Relaxed structures from a DFT study of interstitial B in GaP (F-43m)

They can include metastable forms, forms that only their symmetry keeps from distorting, and reference structures, such as a clean host or a free molecule. Many lattices were held, and may come from another functional.

A supercell with the defect (1 B, 32 Ga and 32 P atoms, charge +1), relaxed in r2SCAN:
65
Lattice="0 10.9335 0 -10.9335 0 0 0 0 10.9335" pbc="T T T"
B -9.846 0 0
Ga -2.859 2.829 0.02
Ga -10.93 5.465 0
Ga -5.506 5.465 -0.001
Ga -5.447 10.931 -0.001
Ga -0.874 10.932 0
Ga -8.08 8.147 0.061
P -9.323 1.271 1.272
P -1.354 4.072 1.346
P -4.136 1.386 1.387
P -6.839 4.125 1.388
P -9.569 6.847 1.356
P -4.135 6.755 1.391
P -6.742 9.533 1.398
P -1.655 9.432 1.499
Ga -10.911 2.626 2.627
Ga -2.707 5.436 2.74
Ga -8.232 5.467 2.745
Ga 0 8.208 2.722
Ga -2.859 0.018 2.831
Ga -5.488 2.752 2.753
Ga -5.435 8.152 2.779
Ga -8.079 10.87 2.784
P -1.354 1.344 4.074
P -6.84 1.386 4.127
P -9.602 4.056 4.057
P -4.095 4.101 4.103
P -6.857 6.818 4.113
P -1.359 6.835 4.096
P -9.569 9.575 4.084
P -4.135 9.54 4.176
Ga -2.707 2.739 5.438
Ga -8.232 2.744 5.468
Ga -5.469 5.465 5.466
Ga -0.005 5.465 5.467
Ga -8.232 8.186 5.464
Ga -2.707 8.19 5.494
Ga -10.93 10.931 5.466
Ga -5.506 10.932 5.466
P -9.569 1.354 6.848
P -4.135 1.39 6.756
P -6.857 4.112 6.819
P -1.359 4.094 6.837
P -4.095 6.828 6.83
P -6.84 9.544 6.806
P -9.602 6.874 6.876
P -1.354 9.585 6.858
Ga -8.079 0.06 8.148
Ga -2.86 10.911 8.101
Ga 0 2.721 8.21
Ga -5.435 2.777 8.153
Ga -8.232 5.463 8.187
Ga -2.707 5.493 8.192
Ga -5.488 8.178 8.179
Ga -10.912 8.304 8.306
P -1.655 1.497 9.433
P -6.742 1.397 9.534
P -4.135 4.174 9.541
P -6.84 6.805 9.545
P -4.136 9.543 9.545
P -9.569 4.083 9.576
P -1.354 6.857 9.586
P -9.324 9.662 9.662
Ga -8.079 2.783 10.871
Ga -2.86 8.1 10.912

A supercell with the defect (1 B, 108 Ga and 108 P atoms, charge +1), relaxed in r2SCAN:
217
Lattice="0 16.4002 0 -16.4002 0 0 0 0 16.4002" pbc="T T T"
B -15.294 0 0
Ga -10.869 0 0
Ga -5.504 0 0
Ga -0.861 0 0
Ga -8.192 2.751 -0.001
Ga -2.879 2.828 0.016
Ga -5.504 5.514 0.005
Ga -13.67 8.2 0
Ga -8.212 8.2 0
Ga -2.725 8.2 0
Ga -16.397 10.941 0.004
Ga -10.91 10.907 0.01
Ga -8.192 13.649 0.001
Ga -13.516 13.609 0.06
P -14.772 1.272 1.272
P -1.366 4.068 1.339
P -9.54 1.376 1.376
P -4.158 1.379 1.379
P -12.252 4.134 1.377
P -6.843 4.122 1.372
P -15.036 6.828 1.363
P -9.568 6.845 1.374
P -4.085 6.828 1.367
P -6.841 9.533 1.377
P -12.306 9.566 1.369
P -1.36 9.571 1.367
P -4.175 12.235 1.39
P -15.018 12.319 1.354
P -9.539 12.271 1.373
P -12.186 15.007 1.393
P -6.844 15.025 1.375
P -1.655 14.901 1.499
Ga -16.383 2.617 2.617
Ga -10.906 2.74 2.74
Ga -13.673 5.46 2.729
Ga -8.205 5.48 2.742
Ga -2.719 5.451 2.731
Ga -16.397 8.199 2.732
Ga -10.946 8.197 2.74
Ga -5.452 8.189 2.74
Ga -13.666 10.937 2.739
Ga -8.191 10.905 2.748
Ga -2.733 10.924 2.738
Ga -16.39 13.678 2.722
Ga -8.192 -0.001 2.751
Ga -2.879 0.016 2.828
Ga -5.501 2.753 2.753
Ga -10.865 13.63 2.771
Ga -5.5 13.65 2.75
Ga -13.516 16.34 2.791
P -15.045 4.029 4.029
P -1.366 1.339 4.068
P -12.252 1.377 4.134
P -6.843 1.372 4.122
P -9.562 4.112 4.111
P -4.096 4.099 4.099
P -12.314 6.826 4.102
P -6.827 6.834 4.105
P -1.359 6.823 4.093
P -15.035 9.569 4.099
P -9.575 9.555 4.108
P -4.091 9.559 4.108
P -12.292 12.295 4.105
P -6.844 12.279 4.121
P -1.364 12.309 4.091
P -15.018 15.046 4.081
P -9.539 15.027 4.129
P -4.175 15.011 4.165
Ga -16.392 5.43 5.43
Ga -5.504 0.005 5.514
Ga -13.673 2.729 5.46
Ga -8.205 2.742 5.48
Ga -2.719 2.731 5.451
Ga -10.94 5.47 5.47
Ga -5.46 5.469 5.469
Ga -13.673 8.197 5.469
Ga -8.199 8.197 5.471
Ga -2.723 8.191 5.469
Ga -10.937 10.923 5.477
Ga -5.458 10.923 5.477
Ga -0.002 10.935 5.465
Ga -13.666 13.661 5.464
Ga -8.191 13.653 5.496
Ga -2.733 13.663 5.476
Ga -16.397 16.396 5.46
Ga -10.91 16.39 5.493
P -15.036 1.363 6.828
P -9.568 1.374 6.845
P -4.085 1.367 6.828
P -12.314 4.102 6.826
P -6.827 4.105 6.834
P -1.359 4.093 6.823
P -15.042 6.817 6.817
P -9.569 6.834 6.834
P -4.094 6.834 6.834
P -12.309 9.562 6.839
P -6.832 9.563 6.837
P -1.362 9.566 6.834
P -15.035 12.301 6.831
P -9.575 12.292 6.845
P -4.091 12.292 6.841
P -12.306 15.031 6.834
P -1.36 15.033 6.83
P -6.841 15.023 6.867
Ga -13.67 0 8.2
Ga -8.212 0 8.2
Ga -2.725 0 8.2
Ga -16.397 2.732 8.199
Ga -10.946 2.74 8.197
Ga -5.452 2.74 8.189
Ga -13.673 5.469 8.197
Ga -8.199 5.471 8.197
Ga -2.723 5.469 8.191
Ga -16.396 8.2 8.2
Ga -10.935 8.2 8.2
Ga -5.462 8.2 8.2
Ga -13.673 10.931 8.203
Ga -8.199 10.929 8.203
Ga -2.723 10.931 8.209
Ga -16.397 13.668 8.202
Ga -10.946 13.66 8.203
Ga -5.452 13.66 8.212
P -6.841 1.377 9.533
P -12.306 1.369 9.566
P -1.36 1.367 9.571
P -15.035 4.099 9.569
P -9.575 4.108 9.555
P -4.091 4.108 9.559
P -12.309 6.839 9.562
P -6.832 6.837 9.563
P -1.362 6.834 9.566
P -15.042 9.583 9.583
P -9.569 9.567 9.567
P -4.094 9.567 9.567
P -12.314 12.298 9.574
P -6.827 12.295 9.566
P -1.359 12.307 9.577
P -15.036 15.037 9.573
P -9.568 15.026 9.555
P -4.085 15.033 9.572
Ga -16.397 0.004 10.941
Ga -10.91 0.01 10.907
Ga -13.666 2.739 10.937
Ga -8.191 2.748 10.905
Ga -2.733 2.737 10.924
Ga -10.937 5.477 10.923
Ga -5.458 5.477 10.923
Ga -0.002 5.465 10.935
Ga -13.673 8.203 10.931
Ga -8.199 8.203 10.929
Ga -2.723 8.209 10.931
Ga -10.94 10.93 10.93
Ga -5.46 10.931 10.931
Ga -13.673 13.671 10.941
Ga -8.205 13.658 10.92
Ga -2.719 13.669 10.95
Ga -5.504 16.395 10.886
Ga -16.392 10.97 10.97
P -4.175 1.39 12.235
P -15.018 1.354 12.319
P -9.539 1.373 12.271
P -12.292 4.105 12.295
P -6.844 4.121 12.279
P -1.364 4.091 12.309
P -15.035 6.831 12.301
P -9.575 6.845 12.292
P -4.091 6.841 12.292
P -12.314 9.574 12.298
P -6.827 9.566 12.295
P -1.359 9.577 12.307
P -9.562 12.289 12.289
P -4.096 12.302 12.302
P -12.252 15.023 12.266
P -6.843 15.028 12.278
P -1.366 15.061 12.332
P -15.045 12.371 12.371
Ga -8.192 0.001 13.649
Ga -13.516 0.06 13.609
Ga -10.865 2.771 13.63
Ga -5.5 2.75 13.65
Ga -5.501 13.647 13.647
Ga -2.879 16.384 13.572
Ga -16.39 2.722 13.678
Ga -13.666 5.464 13.661
Ga -8.191 5.496 13.653
Ga -2.733 5.476 13.663
Ga -16.397 8.202 13.668
Ga -10.946 8.203 13.66
Ga -5.452 8.212 13.66
Ga -13.673 10.941 13.671
Ga -8.205 10.92 13.658
Ga -2.719 10.95 13.669
Ga -10.906 13.66 13.66
Ga -16.383 13.783 13.783
P -1.655 1.499 14.901
P -12.186 1.393 15.007
P -6.844 1.375 15.025
P -15.018 4.081 15.046
P -9.539 4.129 15.027
P -4.175 4.165 15.011
P -12.306 6.834 15.031
P -1.36 6.83 15.033
P -6.841 6.867 15.023
P -15.036 9.573 15.037
P -9.568 9.555 15.026
P -4.085 9.572 15.033
P -12.252 12.266 15.023
P -6.843 12.278 15.028
P -9.54 15.024 15.024
P -4.158 15.021 15.021
P -1.366 12.332 15.061
P -14.772 15.128 15.128
Ga -13.516 2.791 16.341
Ga -16.397 5.46 16.396
Ga -10.91 5.493 16.39
Ga -5.504 10.886 16.395
Ga -2.879 13.572 16.384

A supercell with the defect (1 B, 32 Ga and 32 P atoms, charge +1), relaxed in HSE06 with r2SCAN's correction to the forces for the k-mesh:
65
Lattice="0 10.9251 0 -10.9251 0 0 0 0 10.9251" pbc="T T T"
B -9.837 0.001 0
Ga -2.848 2.829 0.02
Ga -10.911 5.461 0
Ga -5.493 5.461 0.001
Ga -5.433 10.924 0
Ga -8.064 8.141 0.062
P -9.306 1.273 1.275
P -1.342 4.07 1.345
P -4.121 1.386 1.385
P -6.824 4.122 1.385
P -9.551 6.842 1.355
P -4.121 6.751 1.389
P -6.727 9.527 1.396
P -1.644 9.425 1.498
Ga -10.893 2.625 2.627
Ga -2.695 5.433 2.739
Ga -8.215 5.463 2.744
Ga -10.915 8.203 2.72
Ga -2.847 0.018 2.829
Ga -5.473 2.75 2.751
Ga -5.421 8.147 2.777
Ga -8.063 10.861 2.783
P -1.342 1.345 4.07
P -6.823 1.387 4.122
P -9.584 4.054 4.054
P -4.081 4.1 4.099
P -6.84 6.814 4.11
P -1.347 6.832 4.091
P -9.551 9.568 4.081
P -4.121 9.534 4.172
Ga -2.695 2.738 5.434
Ga -8.215 2.742 5.464
Ga -10.92 5.462 5.462
Ga -5.455 5.461 5.462
Ga -8.215 8.18 5.461
Ga -2.695 8.184 5.49
Ga -10.911 10.924 5.462
Ga -5.493 10.923 5.462
P -9.551 1.356 6.842
P -4.122 1.391 6.75
P -6.84 4.11 6.814
P -1.348 4.094 6.83
P -4.081 6.825 6.824
P -6.824 9.538 6.802
P -9.584 6.87 6.87
P -1.342 9.579 6.853
Ga -8.066 0.06 8.143
Ga -5.422 2.775 8.149
Ga -2.848 10.903 8.094
Ga -10.914 2.722 8.202
Ga -8.215 5.46 8.181
Ga -2.695 5.489 8.186
Ga -5.473 8.173 8.174
Ga -10.894 8.298 8.3
P -1.647 1.504 9.419
P -6.729 1.396 9.528
P -4.122 4.173 9.533
P -6.823 6.802 9.537
P -4.121 9.539 9.538
P -9.551 4.082 9.568
P -1.343 6.853 9.579
P -9.307 9.651 9.652
Ga -0.873 0.002 10.922
Ga -8.065 2.781 10.864
Ga -2.848 8.094 10.905

A supercell with the defect (1 B, 32 Ga and 32 P atoms, charge +1), relaxed in PBEsol with r2SCAN's correction to the forces for the k-mesh:
65
Lattice="0 10.9486 0 -10.9486 0 0 0 0 10.9486" pbc="T T T"
B -9.843 0 0
Ga -5.443 -0.001 0.001
Ga -0.871 -0.001 0.001
Ga -2.855 2.839 0.024
Ga -10.937 5.474 0.001
Ga -5.509 5.474 0.001
Ga -8.079 8.158 0.064
P -9.325 1.272 1.27
P -1.343 4.08 1.349
P -4.129 1.39 1.389
P -6.841 4.134 1.394
P -4.131 6.763 1.395
P -9.571 6.858 1.357
P -6.739 9.55 1.399
P -1.655 9.438 1.51
Ga -10.913 2.622 2.623
Ga -2.698 5.445 2.747
Ga -10.936 8.225 2.724
Ga -2.855 0.023 2.841
Ga -5.484 2.757 2.758
Ga -8.238 5.476 2.753
Ga -5.432 8.163 2.785
Ga -8.079 10.885 2.791
P -6.841 1.395 4.133
P -1.343 1.351 4.079
P -9.612 4.061 4.06
P -4.089 4.111 4.109
P -6.857 6.829 4.119
P -1.348 6.85 4.099
P -9.571 9.592 4.09
P -4.131 9.554 4.186
Ga -2.698 2.745 5.446
Ga -10.937 -0.001 5.475
Ga -5.509 -0.001 5.475
Ga -8.238 2.752 5.477
Ga -10.945 5.474 5.475
Ga -5.468 5.474 5.475
Ga -8.238 8.195 5.473
Ga -2.698 8.202 5.504
P -4.131 1.396 6.762
P -6.857 4.121 6.828
P -1.348 4.1 6.849
P -4.089 6.839 6.838
P -6.841 9.555 6.814
P -9.571 1.358 6.857
P -9.612 6.889 6.887
P -1.343 9.599 6.868
Ga -2.855 10.924 8.109
Ga -8.079 0.063 8.159
Ga -10.936 2.723 8.226
Ga -5.432 2.784 8.165
Ga -8.238 5.472 8.196
Ga -2.698 5.503 8.203
Ga -5.484 8.19 8.192
Ga -10.913 8.325 8.327
P -1.655 1.512 9.437
P -6.739 1.4 9.549
P -9.571 4.092 9.591
P -4.131 4.187 9.552
P -6.841 6.816 9.553
P -1.343 6.87 9.598
P -4.129 9.56 9.558
P -9.325 9.678 9.677
Ga -8.079 2.79 10.886
Ga -2.855 8.108 10.926
